CuSn4 (Ccce), (110) surface, 8.5 Å film
functional: DFT-PBE
specific surface energy: 0.40 J/m²

HfZrN2 (C2/m, monoclinic), C(N) defect (next to 3 Hf and 3 Zr), 12.5% C
functional: DFT (r2SCAN)
density of states N(E) averaged over approximately EF ± 0.4 eV: 0.277 states/eV per atom

HfTa3 (Cmmm, orthorhombic)
functional: DFT-PBEsol
V/N: 18.5 Å³ per atom

Janus SnSSe (P3m1, trigonal), freestanding sheet, 5 layers
functional: r2SCAN+rVV10
remark: doubtful
ionization potential (IP): 6.69 eV

GaAlP2 (P3m1), neutral Ga vacancy, 36-atom cell
functional: DFT-PBEsol
remark: doubtful
total spin magnetic moment of the cell: 0.249 μ_B
max. atomic spin moment ms: 0.042 μ_B

half-Heusler yttrium platinum antimonide
functional: hybrid DFT (HSE06)
calculated widest DOS gap near the Fermi level EF: 0.692 eV
calculated occupied-unoccupied gap: 0.692 eV
observed: band gap = 0.16 eV (high-temperature resistivity)

WC-type NbN (P-6m2), (11-20) surface, 7.4 Å film
functional: DFT-PBE
average distance from each atom to its closest neighbor: 2.149 Å
vertical distance between the film's topmost and bottommost nuclei: 5.729 Å
separation of the closest pair of atoms: 2.057 Å

tellurium-I(10-11), 11.6 Å film
functional: DFT-PBEsol
specific surface energy: 0.36 J/m²

diamond cubic Si (Fd-3m)
functional: DFT (r2SCAN)
Hill shear modulus: 68.53 GPa
polycrystalline Young's modulus (Hill): 166.4 GPa
elastic modulus C11: 167.7 GPa
elastic modulus C12: 61.54 GPa
elastic modulus C44: 81.32 GPa
observed: shear modulus = 64.1 GPa, Young's modulus = 160 GPa (298 K), C11 = 165.8 GPa (single crystal, 300 K), C12 = 63.9 GPa (diamond, single crystal, pure), C44 = 79.6 GPa (diamond, single crystal, pure)

2H delafossite copper aluminum oxide(11-20), 5.7 Å film
functional: DFT-PBEsol
conduction band minimum below the vacuum level: 3.26 eV

alpha-lithium aluminate, neutral V(Li) defect, 64-atom cell
functional: DFT-PBEsol
average outward relaxation of the first-neighbor shell around the defect: 0.046 Å
maximum atomic displacement in the host lattice: 0.090 Å

WMoSi2(10-10) (P-3m1, trigonal), 5.4 Å film
functional: PW91
density of states N(E) averaged over approximately EF ± 0.2 eV: 0.829 states/eV per atom

ScGe2SbTe5 (P3m1, trigonal), Al(Ge) defect (site 1 of 2), 1 in 8
functional: rVV10
remark: doubtful: the moment doesn't fit the electron count, so bands are partly filled on this k-mesh
total spin magnetic moment of the cell: 0.544 μ_B
max. atomic spin moment ms: 0.085 μ_B

L12 AgAu3
functional: RPBE
compression modulus: 100 GPa

TiNbO4(1 0 0) (I-4m2, tetragonal), 5.9 Å film
functional: MACE-MPA-0 (machine-learned potential)
specific surface energy: 0.77 J/m²

CrB-type scandium monosilicide(0 0 1), 10.9 Å film
functional: DFT-PBE
work function: 3.69 eV